With PBEsol, we obtain for ordered Hf0.5Zr0.5O2 in P21 a ΔHf of -3.56 eV per atom.

With PBE+D3, we obtain for ZnSnO2 in P4mm a ΔHf of -1.24 eV per atom.

Calculations on rocksalt InP in Fm-3m with LDA yield a ΔHf of -0.04 eV per atom. Measurements on InP (F-43m) find a formation enthalpy of -88.7 kJ/mol (298 K).

Calculations on SiSe2 in P3121 with PET-OMat-S+D3(BJ) (machine-learned potential) yield a ΔHf of -0.30 eV per atom. Experiment gives SiSe2 (Ibam) a formation enthalpy of -180 kJ/mol (298 K, thermochemical tables).

Calculations on CdTiO2S in P4/mmm with PBE yield a ΔHf of -1.69 eV per atom.

Calculations on Na2TaAsO6 in R-3 with r2SCAN yield a ΔHf of -2.21 eV per atom.

Calculations on CaCoO2 in P4/mmm with PBE yield a ΔHf of -1.83 eV per atom.

Calculations on In2GaAl2P5 in Cm with PBE yield a ΔHf of -0.41 eV per atom.

Calculations on WRuSi in P-62m with WC (remark: doubtful: it includes the strain energy of another functional's geometry) yield a ΔHf of -0.25 eV per atom.

Calculations on cassiterite (SnO2) (initial symmetry Pnnm) with r2SCAN yield a ΔHf of -1.87 eV per atom. In the lab, SnO2 (P42/mnm) shows a formation enthalpy of -580.7 kJ/mol (tetragonal, 298 K).

Calculations on PbIrPAs in P3m1 with PBEsol yield a ΔHf of 0.05 eV per atom.

With MACE-MPA-0+D3(BJ) (machine-learned potential), we obtain for ordered Ge2.5Si0.5N4 in I-4 a ΔHf of -0.31 eV per atom.

Calculations on MnFeCo6 in P4/mmm with PET-OMat-S (machine-learned potential) yield a ΔHf of 0.04 eV per atom.

With r2SCAN, we obtain for In2Al5PAs6 in Cm a ΔHf of -0.56 eV per atom.

Calculations on PbSnSeTe in R3m with PET-OMat-S (machine-learned potential) yield a ΔHf of -0.42 eV per atom.

With PBEsol, we obtain for Hf6FeGa2 in P-62m a ΔHf of -0.38 eV per atom.

Calculations on GeSb2Se4 in R-3m with LDA (remark: doubtful: it includes the strain energy of another functional's geometry) yield a ΔHf of -0.05 eV per atom.

With PET-OMat-S (machine-learned potential), we obtain for NaC12 in P6/mmm (remark: doubtful: it includes the strain energy of another functional's geometry) a ΔHf of -0.11 eV per atom.

Calculations on PbSi3C2Ge2 in Cm with PET-MAD-S 1.6 (machine-learned potential) yield a ΔHf of 0.34 eV per atom.

Calculations on SrCaNb2O6 in Fm-3m with MACE-MPA-0 (machine-learned potential) yield a ΔHf of -2.86 eV per atom.

With PBE, we obtain for ordered Sc0.5Al0.5N in Cm a ΔHf of -1.44 eV per atom.

With LDA, we obtain for antifluorite Na2Se a ΔHf of -1.07 eV per atom. Measurements on Na2Se (Fm-3m) find a formation enthalpy of -82 kcal/mol (CaF2 type, 298 K).

Calculations on SnSi6Ge7 in R3m with TPSS yield a ΔHf of 0.07 eV per atom.

Calculations on K3Li3PAs in R3m with PBE (remark: doubtful: it includes the strain energy of another functional's geometry) yield a ΔHf of -0.48 eV per atom.

Calculations on Ag3Cu3Sn2 in Pmm2 with PBEsol (remark: doubtful: it includes the strain energy of another functional's geometry) yield a ΔHf of 0.04 eV per atom.

With WC, we obtain for ScInGa2Se6 in R3 a ΔHf of -0.77 eV per atom.

With PET-OMAD-S (machine-learned potential), we obtain for NbTe2 in P63/mmc (remark: doubtful: it includes the strain energy of another functional's geometry) a ΔHf of -0.45 eV per atom.

With PET-MAD-S 1.6 (machine-learned potential), we obtain for ZrSi3Ge4 in P3m1 a ΔHf of 0.13 eV per atom.

With PBEsol, we obtain for Ti4Ir7Ge6 in Im-3m a ΔHf of -0.63 eV per atom.

Calculations on ZrSi3O8 in C222 with PBEsol yield a ΔHf of -2.79 eV per atom.

Calculations on Ta2VSi6 in C222 with PET-OMAD-S (machine-learned potential) yield a ΔHf of -0.57 eV per atom.

Calculations on TaPt7Si8 in Pm with SCAN (remark: doubtful: it includes the strain energy of another functional's geometry) yield a ΔHf of -0.74 eV per atom.